Computed values

At the HISS level, BaCoAsO6 (space group P312) shows a conduction-band effective mass of 3.66 m0. According to DFT (r2SCAN), MgSe₂ (space group No. 12) (remark: doubtful: it relaxed to a cell whose proportions differ from the given one's by over 8%) has a theoretical E_gap of 0.22 eV. According to hybrid DFT (HSE06), Fe3Zn (space group P4/mmm) (remark: without LO-TO splitting) has a maximum zone-center phonon frequency (no LO-TO splitting) of 256 1/cm. At the AM05 level, AlB₆N₄P₃ (space group No. 160) ((0001)-plane biaxial strain: -1.5%) shows a theoretical E_gap of 0.00 eV. At the DFT (r2SCAN) level, RaSe (space group Fm-3m) (on the lattice of RaTe) shows a static dielectric constant κ of 24.1. At the DFT (r2SCAN) level, Zn₃AgKO₄ (space group No. 8) shows a conduction-band effective mass of 0.26 m0. At the DFT (r2SCAN) level, SnRhIrMn (space group No. 47) (using the MnCoIrSn cell parameters) (remark: doubtful: it relaxed to a cell whose proportions differ from the given one's by over 8%) shows a DOS near E_F (about ±0.2 eV) of 0.289 states/eV per atom, a Fermi velocity averaged over the Fermi surface of 4.109 10⁵ m/s, a spin polarization P close to the Fermi level of 32.11 % and a maximum site-projected spin moment of 4.054 μ_B. At the DFT-PBEsol level, ordered Ba₂Si₀.₅Ge₀.₅Te₄ (space group No. 6) shows a mean atomic volume of 36.2 A^3/atom. According to hybrid DFT (HSE06), ordered Ga₀.₆Al₀.₄P₀.₄Sb₀.₆ (space group No. 160) ((0001)-plane biaxial strain: +1%) has a mean atomic volume of 25.8 A^3/atom. According to TM, CaCl2-type RuO₂ (space group No. 58) has a theoretical E_gap of 0.00 eV. Experimentally, RuO2 (P42/mnm) has a band gap of 0 eV (a metal, no gap). At the DFT-PBEsol level, Ga2AlBSb4 (space group P3m1) (+2% biaxial strain in the (0001) plane) shows a mean atomic volume of 26.7 A^3/atom. According to DFT-PBEsol, HfIr2 (space group Cmmm) has a bulk modulus B_0 of 270 GPa. At the DFT (r2SCAN) level, CrRbKH₅ (space group No. 47) (remark: not the ground state) shows an enthalpy of formation of -0.24 eV per atom. At the DFT (r2SCAN) level, Pd₂In₃Mg₂Sr (space group No. 8) shows a mean atomic volume of 22.9 A^3/atom. At the DFT (r2SCAN) level, Al₂Ag₂La (space group No. 139) (1.5 GPa) (remark: without LO-TO splitting) shows a maximum zone-center phonon frequency (no LO-TO splitting) of 347 1/cm. At the r2SCAN+D3(BJ) level, AlInMg₃S₆ (space group No. 160) shows a min. optical phonon freq. at Γ (imag. as negative) of 33.78 1/cm.